DFT results

r2SCAN+D4 gives tetragonal NbSiTe (P4/nmm) a modulus of rigidity of 33 GPa and a modulus of elasticity in tension of 83 GPa. r²SCAN predicts that the (101̄1) face of hexagonal MnNiAs (P6̄2m) has a surface formation energy of 1.13 J/m^2. rev-vdW-DF2 predicts that Ba3BiC3H3TeIF6 (P3) has a net spin moment of 0.00 μB per atom. r2SCAN+D4 predicts that hexagonal MoO₂ (P6₃/mmc) (temperature: 300) has a lattice thermal conductivity κL in the c direction at 300 K from the phonon BTE with the r2SCAN functional of 3.01 W m⁻¹ K⁻¹ and a ΔκL/κL from natural to isotopically pure composition (r2SCAN+vdW, 300 K) of 17.9 %. r²SCAN gives hexagonal Ni₂Be₅ (P6/mmm) a bulk modulus K of 163 GPa. r2SCAN+rVV10 gives trigonal Mg₂As₂Te₂Se₃ (P3̄m1) a density of 5.28 g cm⁻³, a formation energy ΔEcp relative to the most competing phases of 28 meV per atom and an atomisation energy per atom of 3.19 eV atom⁻¹. When B2O3 (amorphous) is measured, the formation enthalpy is -299.84 kcal/mol (298 K, glass). r²SCAN predicts that cubic B₂O₃ (Ia3̄) has an enthalpy of formation of -2.51 eV atom⁻¹. r2SCAN+U predicts that monoclinic KNi₂CoO₆ (C2/c) has a density of 4.03 g cm⁻³ and a formation energy ΔEcp relative to the most competing phases of -29 meV per atom. r²SCAN gives monoclinic SrAuO₂ (C2/m) an enthalpy of formation of -1.69 eV atom⁻¹. r²SCAN gives tetragonal Li₄AsSe₄I (I4̄) (ISPIN = 1) a density of 3.58 g cm⁻³ and an atomisation energy per atom of 2.99 eV atom⁻¹. fully quasi-harmonic phonons in HSE06 (with r2SCAN's k-mesh correction) gives cubic Mg₄B₆O₁₂S (I4̄3m) a directionally averaged coefficient of linear thermal expansion at 300 K from HSE06 within the full quasiharmonic approximation of 2.7 10⁻⁶/K. r²SCAN gives rhombohedral CsScSe₂ (R3̄m) an enthalpy of formation of -1.83 eV atom⁻¹. r2SCAN+rVV10 predicts that monoclinic GeVO₄F (P2₁/m) has an enthalpy of formation of -2.27 eV atom⁻¹. r²SCAN predicts that the (101̄) face of monoclinic Tl₂Ta₃NbO₁₁ (C2/c) has a surface formation energy of 0.87 J/m^2. HSE06 gives tetragonal UCdPN (P4/nmm) a calculated smallest valence-to-conduction band separation at the same k-point of 0.51 eV. GGA-PBEsol gives rhombohedral ScTi₆B₄N₅ (R3m) a density of 5.06 g cm⁻³, a formation energy ΔEcp relative to the most competing phases of 19 meV per atom and a total density of states (TDOS) at EF of 0.26 per eV per atom. r²SCAN predicts that Sc2ZnB6 (Pbam) has a net spin moment of 0.00 μB per atom. Measurements on Ca2Au2Pb (P4/mbm) find a volume of 24.72 Å³/atom (293 K, diffraction). r²SCAN gives tetragonal Ca₂Au₂Pb (P4/mbm) an atomic volume of 24.9 Å³/atom. Boltzmann equation in PET-MAD, on a structure that the potential relaxed and DFT didn't predicts that Cs2AgYCdTe4 (Pnma) (temperature: 300) has a MLIP-BTE average phonon linewidth normalized by frequency at 300 K of 16.20 %. r²SCAN gives tetragonal BaRu₄O₈ (I4/m) a bulk modulus K of 141 GPa. r²SCAN predicts that trigonal LuYCo₄ (P3̄m1) has an atomic volume of 15.2 Å³/atom. Experiment gives PrVO4 (I41/amd) a density of 4820 kg/m³. r2SCAN+U gives PrVO4 (I41/a) a density of 5.39 g cm⁻³ and a formation energy ΔEcp relative to the most competing phases of 16 meV per atom. r²SCAN predicts that the (100) face of cubic Ir₂As (Fm3̄m) has a surface formation energy of 1.39 J/m^2. r²SCAN gives rhombohedral Zr₂B₂C (R3̄m) a density of 6.28 g cm⁻³, a formation energy ΔEcp relative to the most competing phases of 35 meV per atom, an atomisation energy per atom of 7.28 eV atom⁻¹ and a total density of states (TDOS) at EF of 0.09 per eV per atom. r2SCAN+rVV10 gives SrAl2Te4 (I422) an enthalpy of formation of -0.99 eV atom⁻¹. r2SCAN+U predicts that cubic MgO₂ (Pa3̄) has an atomic volume of 9.4 Å³/atom. r2SCAN+rVV10 predicts that rhombohedral BaSr₃Zn₄Sn₁₉ (R3) has a r2SCAN Boltzmann-transport lattice thermal conductivity κl along the best-conducting direction at 300 K of 0.32 W m⁻¹ K⁻¹. r²SCAN gives orthorhombic Lu₂SnS₅ (Pmmn) a net spin moment of 0.00 μB per atom. r2SCAN+rVV10 gives CoNi3Be4 (Im-3m) an enthalpy of formation of -0.43 eV atom⁻¹. r²SCAN predicts that monoclinic Cu₂MgS₃ (Cc) has a modulus of rigidity of 16 GPa and a modulus of elasticity in tension of 44 GPa. r²SCAN predicts that orthorhombic TlGaO₂ (Ima2) has a high-frequency dielectric constant ε∞ (r2SCAN) of 5.24. r2SCAN+rVV10 predicts that tetragonal AlCH (P4/nmm) has a density of 2.04 g cm⁻³, a formation energy ΔEcp relative to the most competing phases of 143 meV per atom and an atomisation energy per atom of 4.69 eV atom⁻¹.